Q: What does hybrid DFT (HSE06) give for Na₃SmBr₆ (space group R3̄)?
A: The electronic permittivity is 2.89, the refractive index is 1.70, the birefringence is 0.043, the reflectance below the gap is 0.067 and the electronic polarisability is 28.6 Å³ per formula unit.

Task: estimate the hybrid DFT (HSE06) result for Li₃Sr₂TaN₄ (space group Pnnm).
Answer: electronic permittivity 4.83, refractive index 2.20, birefringence 0.050, reflectance below the gap 0.140 and electronic polarisability 18.2 Å³ per formula unit

Task: estimate the hybrid DFT (HSE06) result for SrBi₂O₄ (space group C2/m).
Answer: electronic permittivity 4.43, refractive index 2.11, birefringence 0.208, reflectance below the gap 0.127 and electronic polarisability 15.8 Å³ per formula unit

Task: estimate the hybrid DFT (HSE06) result for K₂AgSb (space group Cmcm).
Answer: electronic permittivity 6.35, refractive index 2.52, birefringence 0.472, reflectance below the gap 0.187 and electronic polarisability 20.4 Å³ per formula unit

Task: estimate the r2SCAN and r2SCAN+rVV10 result for LaAgGeTe3 (space group P21/m).
Answer: electronic permittivity 13.4, ionic permittivity 23.3, refractive index 3.66, birefringence 0.287, reflectance below the gap 0.326 and electronic polarisability 33.8 Å³ per formula unit

Task: estimate the hybrid DFT (HSE06) result for MgSb₂F₁₂ (space group C2).
Answer: electronic permittivity 2.08, refractive index 1.44, birefringence 0.007, reflectance below the gap 0.033 and electronic polarisability 11.9 Å³ per formula unit

Q: What does hybrid DFT (HSE06) give for RbPb₂Br₅ (space group I4/mcm)?
A: The electronic permittivity is 4.44, the refractive index is 2.11, the birefringence is 0.249, the reflectance below the gap is 0.127 and the electronic polarisability is 32.4 Å³ per formula unit.

Q: What does hybrid DFT (HSE06) give for Pb₅Zr₃Ti₂O₁₅ (space group Cm)?
A: The electronic permittivity is 5.48, the refractive index is 2.34, the birefringence is 0.090, the reflectance below the gap is 0.161 and the electronic polarisability is 49.5 Å³ per formula unit.
As measured, PbZr0.6Ti0.4O3 (alloy, R3m) has a refractive index of 2.45 (film, at 800 nm, ellipsometry).

Task: estimate the DFT (r2SCAN) result for GaBF₄ (space group I4̄2m) (remark: has imaginary modes).
Answer: electronic permittivity 2.29, refractive index 1.51, birefringence 0.026, reflectance below the gap 0.042, electronic polarisability 6.61 Å³ per formula unit and highest polar longitudinal frequency 1108 cm-1

Q: What does r2SCAN+U and HSE06 give for VSF3 (space group P21/c)?
A: The electronic permittivity is 3.31, the ionic permittivity is 3.46, the refractive index is 1.82, the birefringence is 0.220, the reflectance below the gap is 0.084 and the electronic polarisability is 7.67 Å³ per formula unit.

Task: estimate the DFT (r2SCAN) result for LaTa3O9 (space group Pnma).
Answer: electronic permittivity 5.16, refractive index 2.27, birefringence 0.127, reflectance below the gap 0.151, electronic polarisability 22.0 Å³ per formula unit and highest polar longitudinal frequency 906 cm-1

Task: estimate the DFT (r2SCAN) result for YBi(BO₃)₂ (space group R3̄).
Answer: electronic permittivity 3.82, ionic permittivity 16.9, refractive index 1.95, birefringence 0.112, reflectance below the gap 0.104 and electronic polarisability 14.4 Å³ per formula unit

Task: estimate the r2SCAN and r2SCAN+rVV10 result for SiTe (space group Cmc2₁).
Answer: electronic permittivity 10.7, ionic permittivity 2.32, refractive index 3.27, birefringence 0.464, reflectance below the gap 0.282 and electronic polarisability 10.4 Å³ per formula unit

Q: What does DFT (r2SCAN) give for Zn3ScGaO6 (space group R3m)?
A: The electronic permittivity is 4.05, the ionic permittivity is 8.18, the refractive index is 2.01, the birefringence is 0.020, the reflectance below the gap is 0.113 and the electronic polarisability is 15.2 Å³ per formula unit.

Q: What does hybrid DFT (HSE06) give for BaFe₂(P₂O₇)₂ (space group C2/c)?
A: The electronic permittivity is 3.07, the refractive index is 1.75, the birefringence is 0.029, the reflectance below the gap is 0.075 and the electronic polarisability is 25.7 Å³ per formula unit.

Task: estimate the r2SCAN+U and HSE06 result for ZrVF₆ (space group Fm3̄m).
Answer: electronic permittivity 2.19, ionic permittivity 2.35, refractive index 1.48, birefringence 0.000, reflectance below the gap 0.038 and electronic polarisability 9.24 Å³ per formula unit

Task: estimate the hybrid DFT (HSE06) result for SrBiO(BO3) (space group P21/c).
Answer: electronic permittivity 3.66, refractive index 1.91, birefringence 0.113, reflectance below the gap 0.098 and electronic polarisability 11.3 Å³ per formula unit

Q: What does hybrid DFT (HSE06) give for Cu₂MgSiSe₂S₂ (space group C2)?
A: The electronic permittivity is 5.94, the refractive index is 2.44, the birefringence is 0.088, the reflectance below the gap is 0.175 and the electronic polarisability is 24.0 Å³ per formula unit.

Q: What does hybrid DFT (HSE06) give for Li₂PbGeS₄ (space group I4̄2m)?
A: The electronic permittivity is 6.43, the refractive index is 2.54, the birefringence is 0.014, the reflectance below the gap is 0.189 and the electronic polarisability is 25.8 Å³ per formula unit.

Q: What does hybrid DFT (HSE06) give for Ba₃Te₂Se (space group P3̄m1)?
A: The electronic permittivity is 5.11, the refractive index is 2.26, the birefringence is 0.004, the reflectance below the gap is 0.149 and the electronic polarisability is 33.7 Å³ per formula unit.

Task: estimate the hybrid DFT (HSE06) result for Tl₂CO₃ (space group C2/m).
Answer: electronic permittivity 4.30, refractive index 2.07, birefringence 0.217, reflectance below the gap 0.122 and electronic polarisability 12.8 Å³ per formula unit

Task: estimate the DFT (r2SCAN) result for AgAuS4 (space group P2/c).
Answer: electronic permittivity 11.9, ionic permittivity 2.28, refractive index 3.45, birefringence 1.248, reflectance below the gap 0.303 and electronic polarisability 23.5 Å³ per formula unit

Task: estimate the hybrid DFT (HSE06) result for SrTa2O3(PO4)2 (space group R-3m).
Answer: electronic permittivity 3.30, refractive index 1.82, birefringence 0.067, reflectance below the gap 0.084 and electronic polarisability 23.1 Å³ per formula unit

Task: estimate the r2SCAN and r2SCAN+rVV10 result for SrCa₂Te₃ (space group Immm).
Answer: electronic permittivity 5.74, ionic permittivity 5.40, refractive index 2.40, birefringence 0.001, reflectance below the gap 0.169 and electronic polarisability 29.5 Å³ per formula unit

Task: estimate the r2SCAN and r2SCAN+rVV10 result for BaAg₂GeSeS₃ (space group P1).
Answer: electronic permittivity 6.29, ionic permittivity 5.29, refractive index 2.51, birefringence 0.212, reflectance below the gap 0.185 and electronic polarisability 29.3 Å³ per formula unit

Q: What does hybrid DFT (HSE06) give for Ba2MgZrS5 (space group Cmc21)?
A: The electronic permittivity is 5.37, the refractive index is 2.32, the birefringence is 0.202, the reflectance below the gap is 0.158 and the electronic polarisability is 32.2 Å³ per formula unit.

Task: estimate the DFT (r2SCAN) result for Li₂SrSnS₄ (space group I4̄2m).
Answer: electronic permittivity 4.65, ionic permittivity 5.27, refractive index 2.16, birefringence 0.027, reflectance below the gap 0.134 and electronic polarisability 23.5 Å³ per formula unit

Task: estimate the hybrid DFT (HSE06) result for Zn₃Sb₄O₆F₆ (space group I4̄3m).
Answer: electronic permittivity 3.31, refractive index 1.82, birefringence 0.000, reflectance below the gap 0.084 and electronic polarisability 28.3 Å³ per formula unit

Task: estimate the hybrid DFT (HSE06) result for Bi₂CoPdO₆ (space group P2₁/c).
Answer: electronic permittivity 8.02, refractive index 2.83, birefringence 0.125, reflectance below the gap 0.229 and electronic polarisability 20.6 Å³ per formula unit

Q: What does DFT (r2SCAN) give for Ba₂Ta₂O₇ (space group Imma) (remark: has imaginary modes)?
A: The electronic permittivity is 4.54, the refractive index is 2.13, the birefringence is 0.023, the reflectance below the gap is 0.131, the electronic polarisability is 21.1 Å³ per formula unit and the highest polar longitudinal frequency is 716 cm-1.

Task: estimate the r2SCAN+U and HSE06 result for CoFeF₆ (space group P1̄).
Answer: electronic permittivity 2.78, ionic permittivity 5.86, refractive index 1.67, birefringence 0.042, reflectance below the gap 0.063 and electronic polarisability 8.80 Å³ per formula unit

Q: What does DFT (r2SCAN) give for antifluorite K₂O?
A: The electronic permittivity is 2.93, the ionic permittivity is 5.01, the refractive index is 1.71, the birefringence is 0.000, the reflectance below the gap is 0.069 and the electronic polarisability is 6.02 Å³ per formula unit.